DFT results

rVV10 run on WSSe (space group Pm), sheet, 2 layers finished: hole mass (harmonic mean over directions) = 1.108 m_e
PET-OMAD-S (machine-learned potential) run on BaZnGe (space group P63/mmc) finished: volume = 26.7 Å³ per atom [measured: volume = 27.68 Å³/atom (diffraction)]
vdW-DF3-opt1 run on tetragonal SrRhPF (space group P4/nmm), S-for-P substitution, 1 in 8 (remark: doubtful: it includes the strain energy of another functional's geometry) finished: substitution energy = -0.14 eV
PBEsol run on rhombohedral YMo₆Se₈ (space group R3̄), neutral Mo on the Se site (next to 4 Mo), 30-atom cell finished: density of states within about 0.4 eV of the Fermi level = 0.193 states/eV per atom
HSE06 run on cubic Ra₂Si (space group Fm3̄m), (111) surface plane, 9.3 Å film (remark: doubtful: the gap is so narrow that the bands may be crossed or inverted) finished: theoretical band gap = 0.07 eV
vdW-DF2 run on purple plague (AuAl₂) (space group Fm3̄m) finished: density of states within about 0.2 eV of the Fermi level = 0.307 states/eV per atom, mean Fermi velocity = 10.86 10⁵ m/s
HSE06 run on cubic Rb₂LiAlH₆ (space group Fm3̄m), (110) surface plane, 8.4 Å film finished: ionization potential = 4.89 eV
LAK run on orthorhombic BaSrSi₃ (space group Amm2) finished: density of states within about 0.4 eV of the Fermi level = 0.426 states/eV per atom
PBEsol run on rhombohedral Ca₃Ni₇Ge₂ (space group R3̄m) finished: volume = 14.8 Å³ per atom
LDA run on MnCoZn2 (space group I4/mmm), (100) surface, 5.5 Å film finished: net magnetic moment = 1.14 μB per atom
HISS run on rhombohedral CuGePS (space group R3m), (112̄0) surface plane, 9.3 Å film finished: theoretical smallest direct gap = 1.480 eV
PBEsol run on orthorhombic Pt₄NiAlCo₄ (space group Cmmm) finished: volume = 12.7 Å³ per atom